Calculated properties

With PBE, we obtain for PbCdH4 (P4/mmm) a lowest optical-branch frequency at the BZ center (negative for an imaginary mode) of -495.5 cm⁻¹.

Calculations on orthorhombic intermetallic TaW (Cmmm) (-4.5% uniaxial deformation along [010], cell otherwise fixed) with r²SCAN yield a lowest optical-branch frequency at the BZ center (negative for an imaginary mode) of 141.2 cm⁻¹.

With PBEsol, we obtain for rhombohedral In$_{2}$NSb (R3m) a V/N of 23 Å³ per atom.

Calculations on monoclinic Pt$_{2}$SSe$_{2}$Te (Pm) (-3.6% (100) biaxial strain) with PBE+D3(BJ) yield a V/N of 20 Å³ per atom.

With PBE, we obtain for tetragonal ruthenium molybdenum silicide RuMoSi$_{4}$ (P4/mmm) a computed band gap of 0.0 eV.

As measured, TaVO5 (Pnma) has a volume of 16.19 Å³/atom (diffraction). With MACE-MPA-0 (machine-learned potential), we obtain for TaVO5 (P2/m) a V/N of 13 Å³ per atom.

With PBE, we obtain for tetragonal lithium lead nitride LiPbN (P4$_{2}$/mmc) (external pressure of 6 GPa) (remark: without LO-TO splitting) a top zone-centre optical mode of 840 cm⁻¹.

Calculations on tetragonal strontium calcium niobium oxide SrCaNb$_{2}$O$_{6}$ (P4/mmm) with PBE yield a D$_{calc}$ of 5.154 g/cc, an average nearest-neighbour interatomic distance of 2.186 Å, a lattice parameter along the a axis of 5.711 Å, a unit-cell parameter c of 4.045 Å and a mean distance between the niobium site and the 6 closest atoms of 2.020 Å.

Calculations on monoclinic Sn$_{3}$Sb$_{2}$Te$_{6}$ (C2/m) (+1% (010) biaxial strain) with PBEsol yield a V/N of 32 Å³ per atom.

Calculations on tetragonal Na$_{5}$CoSO$_{2}$ (P4/mmm) (-1.5% (001) biaxial strain) with PBE yield a strain along the (001) plane normal of 0.678 %.

With PBEsol, we obtain for rhombohedral MgCdSSe (R3m) (-2.4% [0001] uniaxial strain) a lattice parameter along the a axis of 4.194 Å, a unit-cell parameter c of 19.79 Å, a D$_{calc}$ of 4.094 g/cc, an average nearest-neighbour interatomic distance of 2.483 Å, a minimum first-shell coordination distance d$_{min}$ of S of 2.423 Å and a longest S–neighbour distance in the first coordination sphere of 2.538 Å.

With r²SCAN, we obtain for hexagonal vanadium tungsten nitride VWN$_{2}$ (P6$_{3}$/mmc) a density of states N(E) averaged over approximately E$_{F}$ ± 0.2 eV of 0.261 states/eV per atom.

Calculations on trigonal intermetallic CoNiCu (P3m1) with EAM (force field) yield a polycrystalline shear modulus in the Voigt-Reuss-Hill approximation of 70.33 GPa, an isotropic Young's modulus in the Voigt–Reuss–Hill (VRH) scheme of 183.2 GPa, an elastic stiffness c11 of 276.0 GPa, an elastic stiffness c12 of 108.6 GPa, an elastic stiffness c13 of 82.78 GPa and an elastic stiffness c33 of 291.2 GPa.

With PBEsol, we obtain for tetragonal intermetallic BaMnSn$_{2}$ (I4/mmm) (remark: doubtful) a unit-cell parameter c of 23.78 Å.

Calculations on rhombohedral GaInAsN (R3m) with PW91 (remark: doubtful) yield an avg. Fermi velocity v$_{F}$ of 3.521 10⁵ m/s.

With PBEsol, we obtain for tetragonal cesium gallium fluoride CsGaF$_{4}$ (I$\bar{4}$m2) a D$_{calc}$ of 3.918 g/cc.

Calculations on monoclinic ZrO2 (P21/c) (-2% biaxial strain in the (001) plane) with PBE yield a CBM effective mass of 1.47 mₑ.

With PBE+D3(BJ), we obtain for P4Te3 (R-3m) a computed band gap of 0.0 eV.

With PBE, we obtain for hexagonal lithium chromium iron phosphide LiCr$_{3}$Fe$_{3}$P$_{4}$ (P$\bar{6}$m2) a ΔH$_{f}$ of -0.5 eV/atom.

With HSE06@PBE, we obtain for ZrGeO4 (I-4m2) (at 6 GPa) a computed direct band gap of 5.400 eV.

With PBEsol, we obtain for orthorhombic hafnium titanium tin oxide Hf$_{2}$TiSnO$_{8}$ (Immm) (+1.5% [010] uniaxial strain) a lattice parameter along the a axis of 6.263 Å, a length of lattice vector b of 6.787 Å, a unit-cell parameter c of 6.750 Å, a D$_{calc}$ of 7.542 g/cc, an average nearest-neighbour interatomic distance of 2.018 Å and a minimum first-shell coordination distance d$_{min}$ of Hf of 2.067 Å.

With r²SCAN, we obtain for orthorhombic ordered AlP$_{0.375}$As$_{0.625}$ (Amm2) a CBM effective mass of 0.32 mₑ.

Calculations on a two-dimensional crystal of ordered Sn$_{0.25}$Ge$_{0.75}$Se (strained +1.6% along both in-plane axes) with PBE+SOC (remark: doubtful) yield a CBM depth below vacuum of 3.4 eV.

With PBEsol, we obtain for clausthalite (PbSe) (-1% (001) biaxial strain) a lowest optical-branch frequency at the BZ center (negative for an imaginary mode) of 51.38 cm⁻¹.